Computed values

[Stillinger-Weber (force field)] Cd7HgS6Te2 in #156, biaxially strained by -1% in the (0001) plane: energy relative to the unstrained cell = 1.986 meV/atom, mean in-plane stress, positive in tension = -1.209 GPa
[HSE06@PBE] MoS2Te2W, 2D sheet, under an in-plane biaxial strain of +1.2%: calculated band gap = 1.53 eV
[PBEsol] rutile titanium dioxide: calculated smallest direct gap = 1.857 eV [lab value: smallest direct gap 3.2 eV (rutile)]
[PBE] C4Ta3V in #11 (remark: doubtful: it includes the strain energy of another functional's geometry): formation energy = -0.59 eV/atom
[PBEsol] Co3Ge2SiTi3 in #190 (remark: doubtful: it includes the strain energy of another functional's geometry): energy relative to the P-6 order = 2.569 meV/atom
[PET-MAD-S 1.6 (machine-learned potential)] CaMoO6Ti in #149: volume = 12.6 Å³/atom
[PBE] F6IrTl3 in #225: volume = 20.0 Å³/atom
[LAK] CoFeNiPd in #47: magnetic moment = 1.48 μB/atom [lab value: CoFeNiPd (alloy, Fm-3m): saturation moment per atom 1.453 μB (50 K, isothermal magnetization)]
[PBEsol] Cd4Mg3SeTe6 in #8, biaxially strained by +2% in the (001) plane: lattice constant a = 15.29 Å, lattice constant b = 4.620 Å, lattice constant c = 13.18 Å, density = 4.894 g/cm³, mean distance to the nearest neighbour = 2.749 Å, shortest distance from Cd to its first shell of neighbours = 2.662 Å
[r2SCAN] Fe2MnPt in #187: density of states within about 0.2 eV of the Fermi level = 0.927 states/eV per atom, mean Fermi velocity = 3.146 10⁵ m/s, spin polarisation near the Fermi level = -64.96 %, largest spin moment on one atom = 3.677 μB
[PBE] CaO24Sr7Zr8 in #221 (remark: doubtful): hole mass (harmonic mean over directions) = 1.291 m_e
[PBEsol] Cd2HgSe3 in #156 (remark: doubtful): elastic constant C44 = 12.09 GPa, Poisson's ratio (Hill average) = 0.379, longitudinal speed of sound in a polycrystal = 3.305 km/s, transverse speed of sound in a polycrystal = 1.458 km/s, elastic Debye temperature = 160.4 K